Ca2AgCd [Fm-3m] | hybrid DFT (HSE06) | volume per atom: 27 A^3/atom
orthorhombic AgHSe [No. 39] | PBEsol+D3(BJ) | volume per atom: 18 A^3/atom
monoclinic ordered Sn0.125Ge0.125Si0.75 [No. 6] | DFT (r2SCAN) | volume per atom: 22 A^3/atom
Co2Zn2Ge [P-3m1], -0.8% uniaxial strain along [11-20] | DFT (r2SCAN) | volume per atom: 13 A^3/atom
Hf5Cd [P4/mmm], +1% uniaxial strain along [100] | DFT (r2SCAN) | volume per atom: 22 A^3/atom
rhombohedral Zn4SSe2Te [No. 160] | DFT (LDA) | volume per atom: 18 A^3/atom
rhombohedral Ga2NP [No. 160], ε_biax = +1.5% in the (0001) plane | DFT (r2SCAN) | volume per atom: 16 A^3/atom
orthorhombic NbHfN2 [No. 51] | DFT (PBEsol) | volume per atom: 11 A^3/atom
monoclinic Hg4CdSeS2Te2 [No. 8] | Stillinger-Weber (force field) | volume per atom: 29 A^3/atom
trigonal Ga3SbTe2 [No. 164] | SCAN | volume per atom: 24 A^3/atom
monoclinic PbRbSbBr4Cl2 [No. 5] | vdW-DF3-opt1 | volume per atom: 37 A^3/atom
trigonal CuCd5 [No. 164] | hybrid DFT (HSE06) | volume per atom: 20 A^3/atom
rhombohedral PbCdBr6 [No. 148] | DFT (PBEsol) | volume per atom: 30 A^3/atom
CaGeP2 [I-42d] | SevenNet-0 (machine-learned potential) | volume per atom: 23 A^3/atom
monoclinic MoZr2 [No. 12] | vdW-DF-cx | volume per atom: 20 A^3/atom
hexagonal Al2C [No. 194] | r2SCAN+SOC | volume per atom: 13 A^3/atom
rhombohedral AuBa2O2Cl [No. 166] | DFT (PBEsol) | volume per atom: 25 A^3/atom
tetragonal RbF2 [No. 139] | r2SCAN+D3(BJ)-ATM | volume per atom: 18 A^3/atom
Cs3TaO2S2 [Imm2], at 1.5 GPa | PET-OMAD-S (machine-learned potential) | volume per atom: 30 A^3/atom
trigonal BaP2O6 [No. 162] | DFT (r2SCAN) | volume per atom: 12 A^3/atom; vs measured: BaP2O6 (P212121): volume = 14.08 Å³/atom (diffraction)
Mg3STe2 [Imm2] | BEEF-vdW | volume per atom: 30 A^3/atom
tetragonal CuGeP2 [No. 122] | r2SCAN+SOC | volume per atom: 19 A^3/atom
monoclinic Ag2BaSiSTe3 [No. 8] | BEEF-vdW | volume per atom: 32 A^3/atom
tetragonal ZnMg2O3 [No. 139], -2.4% [110] uniaxial strain | PET-MAD-S 1.6 (machine-learned potential) | volume per atom: 9 A^3/atom
tetragonal ZnHg2CdTe4 [No. 115], ε_biax = +2% in the (110) plane | hybrid DFT (HSE06) | volume per atom: 34 A^3/atom
CsGeP [P3m1] | vdW-DF3-opt1 | volume per atom: 28 A^3/atom
Sn3GeSe4 [Pm] | DFT (LDA) | volume per atom: 25 A^3/atom
PdGeS4 [P2/m] | r2SCAN+rVV10 | volume per atom: 20 A^3/atom
Ni2PtB3 [C2/m] | OFR2 | volume per atom: 10 A^3/atom
SrMgZnGa2 [I-4m2] | DFT (PBEsol) | volume per atom: 21 A^3/atom
tetragonal Zn2Au2La [No. 139], +1.5% [001] uniaxial strain | vdW-DF-cx | volume per atom: 20 A^3/atom
rhombohedral ordered Mg0.2Cd0.8Se [No. 160] | DFT (r2SCAN) | volume per atom: 28 A^3/atom